Computed values

inverse spinel cobalt gallate [No. 74] by r2SCAN+U => atomic volume 10.3 A^3/atom
bcc molybdenum by vdW-DF3-opt2 => longitudinal elastic wave velocity 6.52 km/s, transverse acoustic velocity 3.45 km/s, Debye characteristic temperature 459 K [observed: longitudinal speed of sound 6475 m/s, or 6.475 km/s (293 K), transverse speed of sound 3350 m/s (bcc), Debye temperature 450 K (compiled low-temperature limit)]
Na2CdGe2Se6 [Cc] by optB86b-vdW => formation energy -0.58 eV/atom
SrFe2As2 [I4/mmm] by PBE+D3 => atomic volume 18.0 A^3/atom [observed: volume 19.04 Å³/atom (diffraction)]
inverse spinel magnesium ferrite [No. 74] by PBE+D3 (remark: D3 may have made this false; in the model cell's axes, which needn't be the real crystal's) => elastic stiffness coefficient c<sub>11</sub> 253 GPa, elastic stiffness coefficient c<sub>12</sub> 101 GPa, elastic stiffness coefficient c<sub>13</sub> 111 GPa, elastic stiffness coefficient c<sub>33</sub> 231 GPa, elastic stiffness coefficient c<sub>44</sub> 87.9 GPa, elastic stiffness coefficient c<sub>66</sub> 53.9 GPa
Pt [Fm-3m] by rev-vdW-DF2 => net magnetic moment μ 0.00 μ_B/atom
BaSn<sub>2</sub>S<sub>5</sub> [No. 56] by LAK => cell length a 6.763 Å, b 10.875 Å, unit cell dimension c 11.725 Å [observed: a = 6.674, b = 10.607, c = 11.394 Å (293 K, diffraction, on the paper's own axes)]
MnV2O4 [Fd-3m] by DFT-HSE06 => spin magnetic moment of Mn 4.03 Bohr magnetons, spin magnetic moment of V 1.56 Bohr magnetons [observed: ordered moment 4.2 μB (for Mn, roughly, at 5 K, by neutron diffraction, on a powder), ordered moment 1.3 μB (for V, roughly, at 5 K, by neutron diffraction, on a powder)]
orthorhombic dinickel silicide by optB88-vdW => formation energy -0.47 eV/atom [observed: formation enthalpy -132 kJ/mol (anti-PbCl2 type, low-temperature form, 298 K)]
antifluorite dimagnesium plumbide, at the r2SCAN geometry by PBE0 => calculated smallest direct band-gap energy E<sub>g</sub>,dir 1.16 eV
marcasite-type ruthenium diantimonide, at the r2SCAN geometry by r2SCAN0 => calculated E<sub>gap</sub> 1.26 eV [observed: band gap 0.29 eV (marcasite, single crystal, electrical resistivity)]
FeCr2O4 [Fd-3m] by PBE+U => net magnetic moment μ 0.29 μ_B/atom [observed: saturation moment per atom 0.12 μB (spinel, 4 K)]